Calculated properties

Y3BePS4 [P-43m, #215] by DFT (LDA) => volume 21.2 Å³ per atom
tantalum(IV) selenide (TaSe2) [R-3m, #166] by DFT (LDA) => density of states within about 0.2 eV of the Fermi level 0.531 states/eV per atom, mean Fermi velocity 5.295 10⁵ m/s
Cu6B2C3O3 [Pmm2, #25] by optB86b-vdW (remark: doubtful: it includes the strain energy of another functional's geometry) => energy of formation 0.09 eV per atom
ordered Ga0.75Al0.25As [R3m, #160], +2% uniaxial strain along [1-100] by DFT (LDA) => theoretical band gap 0.39 eV [expt.: Ga0.75Al0.25As (alloy, F-43m): band gap = 1.81 eV (film, 300 K, direct, reflectivity)]
ordered Sc0.5Ga0.5N [R-3m, #166] by DFT-PBE => theoretical band gap 1.45 eV
L12 Pt3Zn [Pm-3m], +1% uniaxial strain along [001] by DFT-PBEsol => volume 14.6 Å³ per atom [expt.: unstrained Pt3Zn (Pm-3m): volume = 14.75 Å³/atom (diffraction)]
In2AlGaMg2O8 [Pm], +2% uniaxial strain along [001] by DFT-PBE => energy relative to the unstrained cell 2.380 meV/atom, uniaxial stress, positive in tension 3.389 GPa
Al10W3NbTi2 [P4mm, #99] by DFT (LDA) => volume 14.9 Å³ per atom
ordered Mg0.25Zn0.75Te [Pmm2, #25] by HSE06@PBE => theoretical smallest direct gap 2.094 eV [expt.: Mg0.25Zn0.75Te (alloy, F-43m): band gap = 2.4 eV (UV-vis-NIR transmittance)]
Ti4Cr2Ag3O13 [C2/m] by PBE+U => volume 11.9 Å³ per atom
ordered Sn0.25Si0.25Ge0.5O2 [P-1, #2] by HSE06@PBE => theoretical band gap 3.78 eV
vanadium(IV) oxide (VO2) [P42/mnm, #136], on the lattice of NbO2 by DFT-PBE => density of states within about 0.2 eV of the Fermi level 0.648 states/eV per atom, spin polarisation near the Fermi level 99.81 %, largest spin moment on one atom 1.098 μB
ordered In0.375Ga0.5Al0.125As [Pm, #6] by DFT-PBE => volume 25.8 Å³ per atom
CoTa2O6 [P42/mnm], spins ferromagnetic by DFT-r2SCAN => lattice constant a 4.749 Å, lattice constant c 9.138 Å, density 8.329 g/cm³, mean distance to the nearest neighbour 1.993 Å [expt.: CoTa2O6 (trirutile, P42/mnm): a = 4.73, c = 9.16 Å]
Sn4C3Ge [Amm2, #38] by DFT-PBEsol => density of states within about 0.2 eV of the Fermi level 0.110 states/eV per atom
Sn2Co3Ag3 [R-3m, #166] by DFT-r2SCAN => density of states within about 0.2 eV of the Fermi level 0.620 states/eV per atom, spin polarisation near the Fermi level -50.64 %, largest spin moment on one atom 1.916 μB